Compound, Space group, Case, Theory, Volume [Å³/atom], experiment
Hf2LiCl6, P-31m, under an applied pressure of 2 GPa, AM05, 20.5, -
wurtzite lithium bromide, -, -, PET-OMat-S (machine-learned potential), 25.6, LiBr (Fm-3m): volume = 20.81 Å³/atom (diffraction)
IrRhSrGe2, I-4m2, -, DFT-PBEsol, 18.7, -
NiCo3Ir, Imm2, biaxially strained by -1% in the (010) plane, PET-OMat-S (machine-learned potential), 11.5, -